Simulation summary

Q: What does PBEsol give for Ge₃Si₅ (Pmm2) ((001) plane strained biaxially by +1%)?
A: The mean atomic volume is 21.4 Å³/atom.

Task: estimate the PBE result for β-Sn (I41/amd).
Answer: mean atomic volume 28.2 Å³/atom
In experiments on it, the volume is 27.05 Å³/atom (diffraction).

Q: What does optB88-vdW give for BaSrP₄O₁₂ (P2/m)?
A: The mean atomic volume is 11.7 Å³/atom.

Q: What does SevenNet-0 (machine-learned potential) give for TaNb₃O₈ (Cmmm) (+0.5% [001] uniaxial strain)?
A: The mean atomic volume is 12.2 Å³/atom.

Q: What does MACE-MPA-0 (machine-learned potential) give for Hf₄AlN₃ (P6₃/mmc)?
A: The mean atomic volume is 13.6 Å³/atom.

Q: What does CHGNet 0.3.0 (machine-learned potential) give for altaite (lead monotelluride)?
A: The mean atomic volume is 35.5 Å³/atom.
Experiment gives PbTe (Fm-3m) a volume of 33.61 Å³/atom (298 K, diffraction).

Task: estimate the RPBE result for AuNi₂SbO₄ (P2/m).
Answer: mean atomic volume 13.7 Å³/atom

Task: estimate the PBEsol result for MgCu2-type ScFe₂.
Answer: mean atomic volume 13.5 Å³/atom
When it is measured, the volume is 14.53 Å³/atom (diffraction).

Task: estimate the LAK result for AsAl₃N₄ (P4̄3m).
Answer: mean atomic volume 11.8 Å³/atom

Task: estimate the r2SCAN result for BaAl₂ZrO₆ (R32).
Answer: mean atomic volume 10.8 Å³/atom

Q: What does PBEsol give for Mg₂CdZn₃O₆ (R3) (+2.4% [0001] uniaxial strain)?
A: The mean atomic volume is 12.5 Å³/atom.

Task: estimate the CHGNet 0.3.0 (machine-learned potential) result for In₂PSb (R3m) (+1.5% [0001] uniaxial strain).
Answer: mean atomic volume 30.6 Å³/atom

Q: What does PBEsol give for LaSO (Cmce) ((001) plane strained biaxially by -1.5%)?
A: The mean atomic volume is 18.6 Å³/atom.
Experiment gives unstrained LaSO (Cmce) a volume of 19.43 Å³/atom (diffraction).

Task: estimate the PBEsol result for Nb₂MoVO₈ (Pm).
Answer: mean atomic volume 11.0 Å³/atom

Task: estimate the r2SCAN result for HfTa₄W₂C₇ (R3m) ((0001) plane strained biaxially by +1.5%).
Answer: mean atomic volume 11.3 Å³/atom

Q: What does r2SCAN give for WTi₃Si₄ (Pmm2) (pressure: 2 GPa)?
A: The mean atomic volume is 14.6 Å³/atom.

Task: estimate the PBE result for InLiO (P4/mmm).
Answer: mean atomic volume 13.9 Å³/atom

Task: estimate the MACE-MPA-0 (machine-learned potential) result for Li₃BiS₃ (R3c) (pressure: 5 GPa).
Answer: mean atomic volume 17.7 Å³/atom

Q: What does PBE give for SrPbZr₂O₆ (Pmm2) (pressure: 2.5 GPa)?
A: The mean atomic volume is 14.5 Å³/atom.

Task: estimate the PET-OMAD-S (machine-learned potential) result for 4H-SiC (P63mc) (-1.2% biaxial strain in the (0001) plane).
Answer: mean atomic volume 10.1 Å³/atom
Experimentally, unstrained SiC (R3m) has a volume of 10.33 Å³/atom (diffraction).

Q: What does PET-OMAD-S (machine-learned potential) give for α-zirconium monosilicide (Pnma)?
A: The mean atomic volume is 17.3 Å³/atom.
When it is measured, the volume is 17.41 Å³/atom (diffraction).

Q: What does vdW-DF-C09 give for Pt₂Se₃Te (P3m1)?
A: The mean atomic volume is 21.8 Å³/atom.

Q: What does revPBE give for CsCl-type CoGa?
A: The mean atomic volume is 12.3 Å³/atom.
In the lab, CoGa (Pm-3m) shows a volume of 11.92 Å³/atom (diffraction).

Task: estimate the PBEsol result for RhAuPb₄ (I422) (+0.8% [110] uniaxial strain).
Answer: mean atomic volume 23.4 Å³/atom